r²SCAN run on Sc7Cl10 [No. 12] finished: density of states within about 0.4 eV of the Fermi level = 0.443 states/eV per atom
GGA-PBEsol run on Sr3Zn6AsP2Sb3 [No. 157] finished: volume = 23.5 Å³/atom
AM05 run on fluorite-type CoSi2 [No. 225], Ag-for-Co substitution, 1 out of 8 finished: density of states within about 0.4 eV of the Fermi level = 0.297 states/eV per atom
r²SCAN run on W2MoGe2Si4 [No. 42], Ti-for-W substitution (next to 2 Ge and 8 Si), 1 out of 6 finished: lattice constant a = 4.598 Å, lattice constant b = 7.968 Å, lattice constant c = 13.77 Å, mean distance from the doped site to its 10 nearest neighbours = 2.649 Å, change in volume per atom = 0.433 %
GGA-PBE run on MgGeN2 [No. 166], (11-20) face, 5.9 Å slab finished: electron affinity = 3.66 eV
AM05 run on GeNiSi [No. 216], (110) face, 4.0 Å slab finished: theoretical band gap = 0.00 eV
r²SCAN run on Fe6CoPtPd2Ni2 [No. 8] finished: theoretical band gap = 0.00 eV
GGA-PBEsol run on CoPt [C2/m], (001) surface, 4.4 Å film finished: net moment = 1.23 μB/atom
GGA-PBE run on HfTi3O8 [No. 121] (remark: doubtful: it includes the strain energy of another functional's geometry) finished: energy of mixing from HfO2 and TiO2 in the P42/nmc structure = -13.74 meV/atom
HSE06@PBE run on β-NaFeO2-type ZnGeN2, (100) face, 10.9 Å slab finished: theoretical smallest direct gap = 2.400 eV; vs measured: bulk ZnGeN2 (beta-NaFeO2-type orthorhombic, Pna21): band gap = 3.4 eV (powder, UV-vis diffuse reflectance)
r2SCAN+rVV10 run on Ga2Al2P3As [No. 8], (010) face, 3.9 Å slab finished: theoretical smallest direct gap = 2.483 eV
PET-OMat-S (machine-learned potential) run on Hg4SeTe3 [No. 25] finished: bulk modulus = 34 GPa
optB88-vdW run on Ga2Al2Se3S [No. 156] finished: theoretical widest gap near the Fermi level = 1.142 eV, theoretical gap between filled and empty levels = 1.142 eV
LDA run on anti-CdI2-type Ti2O, (11-20) face, 6.0 Å slab (remark: doubtful: it includes the strain energy of another functional's geometry) finished: surface energy = 2.50 J/m2
vdW-DF2 run on B2 CoTi [No. 221], (110) face, 12.7 Å slab finished: work function = 3.75 eV
GGA-PBEsol run on alpha-Ti [P63/mmc], (0001) surface, 9.2 Å film finished: density of states within about 0.2 eV of the Fermi level = 1.685 states/eV per atom